DFT results

Within PBEsol, at the ground state's structure, monoclinic La2SiO5 is found to have an estimated depth of Ce³⁺'s 5d level below the conduction band of 0.47 eV. TlBO2 (P-1) was studied in r²SCAN, where its net magnetic moment equals 0.00 μB per atom. Within r²SCAN, SrMg4Ge3 (P4/mmm) is found to have a volume of 22.6 Å³ per atom. Within r²SCAN, orthorhombic N14 O8 Si15 (Cmc2_1) is found to have a density of 2.77 g/cm³, an energy above competing phases of 28 meV/atom and a cohesive energy of 6.13 eV/atom. rhombohedral Ba1 O6 Sr1 Te1 Zn1 (R-3) was studied in r²SCAN+rVV10, where its density equals 6.33 g/cm³, its energy above competing phases equals 31 meV/atom and its cohesive energy equals 4.82 eV/atom. rhombohedral Ca1 Sb2 Te4 (R-3m) was studied in r²SCAN+rVV10, where its volume equals 33.0 Å³ per atom. CuAsSe2 (Pca21) was studied in r²SCAN+rVV10, where its density equals 5.00 g/cm³ and its cohesive energy equals 3.25 eV/atom. Within r²SCANh, monoclinic Cu1 K2 O8 V2 (P2_1) is found to have a formation energy of -1.94 eV per atom. Within r²SCANh, monoclinic Ga16 La8 O35 S1 (Cm) is found to have a calculated band gap of 3.99 eV. Within r²SCAN, Cd2SnO4 (Pbca) (remark: no self-trapped carrier was found) is found to have an electron self-trapping energy of 0.00 eV. Within r²SCAN+rVV10, cubic Ga2 Ru3 Sb5 (I-43m) is found to have a net magnetic moment of 0.00 μB per atom. orthorhombic SrHfO3 (Pnma) was studied in G0W0@r²SCAN, before the exciton, where its calculated band gap by G0W0, before the exciton equals 6.55 eV. Within r²SCAN+rVV10, monoclinic As4 K5 (C2/m) is found to have a density of 2.91 g/cm³, an energy above competing phases of -10 meV/atom, a cohesive energy of 2.46 eV/atom and a states at Fermi level of 0.20 per eV per atom. Within r²SCAN, cubic Al16 Cd1 Hf16 Ni31 (I-43m) is found to have a shear modulus of 44 GPa and a Young's modulus of 122 GPa. Within HSE06, tetragonal Ge2 O6 Ti1 (P4_2/mnm) is found to have a volume of 9.6 Å³ per atom. cubic ordered Ti3In0.5Ga0.5 (Fm-3m) was studied in r²SCAN, where its bulk modulus equals 109 GPa. Within r²SCAN, the (111) CrB-type NbB surface is found to have a surface energy of 3.14 J/m². Within r²SCAN, Sr4IrO6 (R-3c) is found to have a volume of 14.8 Å³ per atom. Experiment gives it a volume of 14.79 Å³/atom (diffraction). The (0001) surface of NbMo2C2O2 (P-3m1) was studied in r²SCAN, where its work function equals 6.98 eV. Within r²SCAN, tetragonal Ag1 Cu2 Hf3 (P4/nmm) is found to have a shear modulus of 37 GPa and a Young's modulus of 103 GPa. The neutral V_Ir defect in hexagonal Ir3 Y1 (P6_3/mmc) was studied in r²SCAN, where its change of the net moment by a vacancy equals 0.00 μB. triclinic As7 Ba8 Cu3 Na1 O32 S1 (P1) was studied in r²SCAN+U, where its density equals 4.38 g/cm³ and its energy above competing phases equals 21 meV/atom. Within r²SCAN, hexagonal Cu1 Mg2 Zn3 (P6_3/mmc) is found to have a density of 5.55 g/cm³, an energy above competing phases of -8 meV/atom, a cohesive energy of 2.15 eV/atom and a states at Fermi level of 0.18 per eV per atom. Zr4Be2Ge6TeS (P4mm) was studied in r²SCAN, where its net magnetic moment equals 0.00 μB per atom. cubic C8 Si7 Ti1 (F-43m) was studied in r²SCAN+rVV10, where its formation energy equals -0.25 eV per atom. FeCo4Ni5 (Cmmm) was studied in r²SCAN, where its shear modulus equals 105 GPa and its Young's modulus equals 271 GPa. monoclinic Au1 Cl5 Ti3 (Cm) was studied in rev-vdW-DF2, where its calculated band gap equals 0.52 eV. Within r²SCAN+rVV10, the (0001) rhombohedral Pb1 Sn2 Te4 surface (R-3m) is found to have a surface energy of 0.19 J/m². hexagonal Bi1 In1 La1 N1 (P6_3mc) was studied in HSE06, where its calculated least direct gap equals 0.76 eV, its calculated band gap with spin-orbit coupling equals 0.19 eV, its density equals 7.59 g/cm³ and its energy above competing phases equals 61 meV/atom. Within GGA-PBEsol, cubic B1 La1 Li1 Pd6 (F-43m) is found to have a density of 9.60 g/cm³, an energy above competing phases of -40 meV/atom and a states at Fermi level of 0.18 per eV per atom. Within r²SCAN, the (211) triclinic Ba1 La1 Mg1 N1 O5 W1 surface (P1) is found to have a surface energy of 1.33 J/m². the (100) monoclinic Br24 In1 Li6 Sn8 surface (C2) was studied in r²SCAN, where its surface energy equals 0.04 J/m².